Calculated properties

Cu2InAlO4 (space group P-3m1) | PBE | cell parameter a: 3.111 Å | c-axis length: 11.67 Å | crystallographic density D<sub>x</sub>: 5.654 g/cm^3 | average distance from each atom to its closest neighbor: 1.920 Å | shortest In nearest-neighbour distance: 2.156 Å | maximum first-shell In–neighbour separation r<sub>max</sub>: 2.156 Å
HfSr<sub>2</sub>SiO<sub>6</sub> (space group No. 225) | PBEsol | E<sub>f</sub>: -3.21 eV per atom
TiZrGe<sub>2</sub> (space group No. 38), (001) in-plane biaxial strain of +1% | PET-MAD-S 1.6 (machine-learned potential) | cell volume per atom: 17.7 Å3/atom
LiPO2 (space group P3m1) | PBE+D3(BJ) | E<sub>f</sub>: -1.51 eV per atom
fluorite-type strontium dichloride, (001) in-plane biaxial strain of -2% | r2SCAN+D3(BJ)-ATM | cell volume per atom: 27.3 Å3/atom; vs experimental value: unstrained SrCl2 (Fm-3m): volume 28.23 Å³/atom (diffraction)
LiZn3SbO6 (space group R-3c) | HSE06@PBE | theoretical band gap: 3.16 eV
SnVS<sub>3</sub>Se (space group No. 156) | PBE+D3(BJ) | magnetization M: 0.18 Bohr magnetons per atom
ThP2C (space group R-3m) | MACE-MPA-0 (machine-learned potential) (remark: without LO-TO splitting) | highest-frequency Γ mode without LO–TO splitting: 991 cm-1
zinc-blende AlP (space group F-43m), +1.6% biaxial strain in the (001) plane, other dimensions held | PBE | conduction-band effective mass: 0.34 m0
caesium copper trichloride (CsCuCl<sub>3</sub>) (space group No. 20), (001) in-plane biaxial strain of -1% | BLYP+D3 | cell volume per atom: 28.6 Å3/atom; vs experimental value: unstrained CsCuCl3 (P6122): volume 26.94 Å³/atom (diffraction)
PtZrAs<sub>2</sub>Cl<sub>2</sub> (space group No. 10) | LAK (remark: doubtful) | electronic DOS in a window of about ±0.2 eV centered on the Fermi energy: 0.281 states/eV per atom
WTaS<sub>4</sub> (space group No. 187), (0001) in-plane biaxial strain of -2% | PBE+D3(BJ) | ε<sub>zz</sub> (z normal to the (0001) plane): 0.487 %
GaBP<sub>2</sub> (space group No. 115) | r2SCAN | E<sub>f</sub>: -0.25 eV per atom
hafnium zirconate (HfZrO<sub>4</sub>) (space group No. 115), (100) in-plane biaxial strain of -1.5% | PBEsol (remark: without LO-TO splitting) | highest-frequency Γ mode without LO–TO splitting: 667 cm-1
AlSc<sub>6</sub>N<sub>7</sub> (space group No. 12) | SevenNet-l3i5 (machine-learned potential) | E<sub>f</sub>: -1.80 eV per atom
BiInCu<sub>2</sub>Au<sub>2</sub> (space group No. 107) | PBE | cell volume per atom: 19.8 Å3/atom
half-Heusler SnPtMn (space group No. 216), (111) in-plane biaxial strain of +2% | WC | cell volume per atom: 19.5 Å3/atom; vs experimental value: unstrained SnPtMn (F-43m): volume 20.47 Å³/atom (diffraction)
Ga<sub>4</sub>Sb<sub>3</sub>P (space group No. 215) | PBE | cell volume per atom: 27.5 Å3/atom
Sn<sub>3</sub>Ge<sub>3</sub>Si<sub>6</sub>N<sub>16</sub> (space group No. 1) | SCAN | conduction-band effective mass: 0.34 m0
In3SbBi2 (space group Pmm2), +1% biaxial strain in the (001) plane | PBEsol | cell volume per atom: 28.9 Å3/atom
WMo3S8 (space group Pmm2) | PBE+D3(BJ) (remark: without LO-TO splitting) | highest-frequency Γ mode without LO–TO splitting: 467 cm-1
titanium(IV) oxide (TiO<sub>2</sub>) (space group No. 62), [100]–[010] shear strain: +0.75% | PBEsol+U | theoretical direct band gap: 3.640 eV; vs experimental value: unstrained TiO2 (anatase, I41/amd): smallest direct gap 3.5 eV
SnGeO4 (space group Cmmm), -1.2% uniaxial strain along [010] | PBEsol | cell parameter a: 6.446 Å | unit-cell parameter b: 6.481 Å | c-axis length: 3.066 Å | crystallographic density D<sub>x</sub>: 6.621 g/cm^3 | average distance from each atom to its closest neighbor: 1.929 Å | shortest Ge nearest-neighbour distance: 1.887 Å
Ti<sub>3</sub>SiO<sub>8</sub> (space group No. 148) | HSE06 | theoretical direct band gap: 3.584 eV